First-principles data

Calculations on Cr3N4RuTa4 in No. 107 with PBEsol yield a volume of 11.1 A^3/atom.
With HSE06, we obtain for Al3As3GaSb in No. 156 ((0001) plane strained biaxially by +2.4%) a lowest optical phonon frequency at Γ (imaginary shown as negative) of 48.20 cm-1.
With HSE06, we obtain for Nb5Ni in Cmmm (at 20 GPa) (remark: without LO-TO splitting) an ω_max(Γ) of 293 cm-1.
Calculations on Br6F3Lu2Y in No. 12 (uniaxially strained by +1% along [001], zero transverse strain) with r²SCAN+D3(BJ) yield an E(ε) − E(0) of 0.492 meV atom⁻¹ and a σ (uniaxial, tension positive) of 0.570 GPa.
Calculations on AlSb in No. 194 with PBEsol+D3 yield a ΔH_f of 0.00 eV/atom. In the lab, AlSb (cubic, F-43m) shows a formation enthalpy of -50.2 kJ/mol (298 K).
With HSE06, we obtain for I6MgRbSb in No. 149 (at 6 gigapascals) a calculated energy gap of 2.75 eV.
With rev-vdW-DF2, we obtain for SSbSe in No. 8 a m_e* of 0.21 m_0.
With vdW-DF3-opt1, we obtain for P4ScY3 in No. 221 a compression modulus of 93 GPa.
With HSE06, we obtain for Cd2GeO4 in No. 12 a ΔH_f of -1.24 eV/atom.
Calculations on BeCdSeTe in No. 24 with r2SCAN yield a Debye temperature derived from elastic moduli of 250.7 K.
With HSEsol, we obtain for GaLiTiZn in No. 47 a volume of 14.7 A^3/atom.
With PET-OMat-S (machine-learned potential), we obtain for Ag2BaSe4Si in No. 23 a volume of 27.3 A^3/atom.
With HSE06, we obtain for GaLuNi4 in No. 216 (remark: without LO-TO splitting) an ω_max(Γ) of 349 cm-1.
With optB88-vdW, we obtain for At2Cd in No. 166 (at 0.5 gigapascals) a volume of 39.7 A^3/atom.
With PBEsol, we obtain for Bi2Mg2O7 in No. 12 (lattice fixed to that of Mg2V2O7) a calculated E_g^dir of 0.586 eV.
Calculations on TiAl2 in Cmmm with PBEsol+DMFT yield a maximum long-time d-shell magnetic moment in the paramagnetic phase of 0.114 Bohr magnetons, a largest instantaneous d-shell magnetic moment of 1.650 Bohr magnetons and a quasiparticle mass renormalization of 1.156.
Calculations on HfNa2O6W in No. 148 with MACE-MPA-0 (machine-learned potential) yield a compression modulus of 124 GPa.
With PBEsol, we obtain for B1 AsIn a volume of 22.6 A^3/atom. Experiment gives AsIn (F-43m) a volume of 27.79 Å³/atom (diffraction).
Calculations on InN2Sc in No. 129 with SevenNet-0 (machine-learned potential) yield a C44 of 100.9 GPa, a ν_H of 0.283, a v_L (polycrystal) of 6.886 km/s, an isotropic aggregate V_S of 3.787 km/s and a Debye temperature derived from elastic moduli of 545.6 K.
With SG4, we obtain for La2PTe in R-3m a density of electronic states g(E) within roughly 0.2 eV on either side of the Fermi level of 0.420 states/eV per atom, an average band velocity magnitude at E_F of 5.406 10⁵ m/s, an isotropically averaged Drude plasma energy of 3.594 eV, an ab-plane unscreened plasma frequency of 3.937 eV, an intraband plasma energy for polarisation parallel to the c axis of 2.784 eV and a ρ_0λ averaged over transport directions of 22.40 10⁻¹⁶ Ω m².
With vdW-DF3-opt1, we obtain for Ti2PtS4Se2 in P3m1 a density of electronic states g(E) within roughly 0.2 eV on either side of the Fermi level of 0.253 states/eV per atom.
With rVV10, we obtain for AsB2GaN2 in No. 156 (lattice fixed to that of GaB2N2P) a calculated energy gap of 0.00 eV.
Calculations on Nb2CuCS2 in P3m1 with PBEsol yield a ρ × λ parallel to the c axis of 74.54 10⁻¹⁶ Ω m².
With HSE06, we obtain for KGaGe in P63/mmc a volume of 28.6 A^3/atom.